{"formula": "pyrochlore Lu2Zr2O7", "xc": "GGA-PBEsol", "remark": "doubtful", "average distance from Lu to its 8 nearest neighbors [Å]": 2.392}
{"formula": "trigonal ordered Ga0.25Al0.75N(11-20) slab", "sg": "P3m1, #156", "case": "6.3 Å thick layer", "xc": "HSE06@PBE", "calculated E_gap [eV]": 3.68, "expt.": "Ga0.25Al0.75N (alloy, P63mc): band gap = 5.2 eV (film, doped, 295 K, photoluminescence)"}
{"formula": "orthorhombic ordered MoS0.5Se1.5", "sg": "Imm2, #44", "case": "neutral molybdenum-site vacancy (next to 2 S and 4 Se), 24-atom cell, μ_i = μ_i(pure element)", "xc": "r2SCAN+D3(BJ)", "formation energy E_f [eV]": 6.14}
{"formula": "wurtzite AlN", "sg": "P63mc", "xc": "PBE0@PBE", "calculated lowest direct bandgap [eV]": 5.998, "expt.": "band gap = 6.2 eV (wurtzite, 298 K)"}
{"formula": "tetragonal ordered CdSe0.5S0.5", "sg": "P-4m2, #115", "xc": "r2SCAN+D3(BJ)", "calculated E_gap [eV]": 1.24}
{"formula": "TaNbW2Se8", "sg": "P-6m2", "case": "neutral Se vacancy (site 4 of 4), 36-atom cell, from the pure elements", "xc": "PBE+D3(BJ)", "formation energy E_f [eV]": 3.11}
{"formula": "α-NiS", "sg": "P63/mmc", "case": "(10-10) surface, 11.9 Å film", "xc": "GGA-PBE", "electron work function [eV]": 5.38}
{"formula": "orthorhombic TaNbO5", "sg": "Pmn21, #31", "case": "phosphorus dopant on an oxygen site (next to 2 Nb and 1 Ta), substituted fraction x = 1/20", "xc": "PW91", "total spin moment m_s of the cell [μB]": 1, "maximum spin magnetic moment on a single atom [μB]": 0.718}